Within r²SCAN, CaMgSe2 in P-4m2 is found to have an average lattice thermal conductivity at 300 K of 6.798 W m⁻¹ K⁻¹, a lattice thermal conductivity perpendicular to the c axis at 300 K of 8.074 W m⁻¹ K⁻¹, a c-axis κ_lat at 300 K of 4.245 W m⁻¹ K⁻¹ and a mean κ_lat of the monoisotopic crystal at T = 300 K of 7.006 W m⁻¹ K⁻¹.
hexagonal Li2TaNbO4 in P-6m2, hexagonal (superlattice period 1 + 1) was studied in GGA-PBEsol, where its average lattice thermal conductivity at 300 K equals 21.85 W m⁻¹ K⁻¹, its lattice thermal conductivity perpendicular to the c axis at 300 K equals 31.14 W m⁻¹ K⁻¹, its c-axis κ_lat at 300 K equals 3.280 W m⁻¹ K⁻¹ and its mean κ_lat of the monoisotopic crystal at T = 300 K equals 22.11 W m⁻¹ K⁻¹.
t-elemental selenium (biaxial ε_∥ = +4.5%, (0001) plane) was studied in PET-OMat-S+D3(BJ) (machine-learned potential), where its average lattice thermal conductivity at 300 K equals 1.575 W m⁻¹ K⁻¹, its lattice thermal conductivity perpendicular to the c axis at 300 K equals 0.690 W m⁻¹ K⁻¹, its c-axis κ_lat at 300 K equals 3.347 W m⁻¹ K⁻¹ and its mean κ_lat of the monoisotopic crystal at T = 300 K equals 1.608 W m⁻¹ K⁻¹. Measurements on unstrained Se (P3121) find a thermal conductivity of 2 W/(m K) (298 K) and a thermal conductivity of 1.3 W/(m K) (in the basal plane, 300 K). Measurements on unstrained Se (gray, P3121) find a thermal conductivity of 4.52 W/(m K) (along c, 300 K).
Within PET-MAD-S 1.6 (machine-learned potential), trigonal Al2WO6 in P-31m, trigonal (at 5 GPa) is found to have an average lattice thermal conductivity at 300 K of 25.91 W m⁻¹ K⁻¹, a lattice thermal conductivity perpendicular to the c axis at 300 K of 24.79 W m⁻¹ K⁻¹, a c-axis κ_lat at 300 K of 28.16 W m⁻¹ K⁻¹ and a mean κ_lat of the monoisotopic crystal at T = 300 K of 26.21 W m⁻¹ K⁻¹.
Within PET-OMAD-S (machine-learned potential), tetragonal ordered Mg0.5Zn0.5O in P-4m2, tetragonal (at 1.5 GPa) is found to have an average lattice thermal conductivity at 300 K of 39.85 W m⁻¹ K⁻¹, a lattice thermal conductivity perpendicular to the c axis at 300 K of 43.83 W m⁻¹ K⁻¹, a c-axis κ_lat at 300 K of 31.91 W m⁻¹ K⁻¹ and a mean κ_lat of the monoisotopic crystal at T = 300 K of 43.44 W m⁻¹ K⁻¹.
Within r²SCAN, rhombohedral NaGeP in R3m, rhombohedral is found to have an average lattice thermal conductivity at 300 K of 7.977 W m⁻¹ K⁻¹, a lattice thermal conductivity perpendicular to the c axis at 300 K of 10.68 W m⁻¹ K⁻¹, a c-axis κ_lat at 300 K of 2.566 W m⁻¹ K⁻¹ and a mean κ_lat of the monoisotopic crystal at T = 300 K of 8.675 W m⁻¹ K⁻¹.
wurtzite boron monoarsenide in P63mc, hexagonal (at 8 GPa) was studied in PET-OMAD-S+D3(BJ) (machine-learned potential), where its average lattice thermal conductivity at 300 K equals 584.5 W m⁻¹ K⁻¹, its lattice thermal conductivity perpendicular to the c axis at 300 K equals 596.5 W m⁻¹ K⁻¹, its c-axis κ_lat at 300 K equals 560.4 W m⁻¹ K⁻¹ and its mean κ_lat of the monoisotopic crystal at T = 300 K equals 622.2 W m⁻¹ K⁻¹. In the lab, BAs (F-43m) at ambient pressure shows a thermal conductivity of 1500 W/(m K) (295 K, nanosecond TDTR). In the lab, BAs (zincblende, F-43m) at ambient pressure shows a thermal conductivity of 1300 W/(m K) (single crystal, 298 K, nearly defect-free) and a thermal conductivity of 1160 W/(m K) (single crystal, 298 K, natural boron, highest of many spots, time-domain thermoreflectance).
Within r²SCAN, In2BiP in P-4m2 is found to have an average lattice thermal conductivity at 300 K of 6.288 W m⁻¹ K⁻¹, a lattice thermal conductivity perpendicular to the c axis at 300 K of 6.779 W m⁻¹ K⁻¹, a c-axis κ_lat at 300 K of 5.306 W m⁻¹ K⁻¹ and a mean κ_lat of the monoisotopic crystal at T = 300 K of 6.294 W m⁻¹ K⁻¹.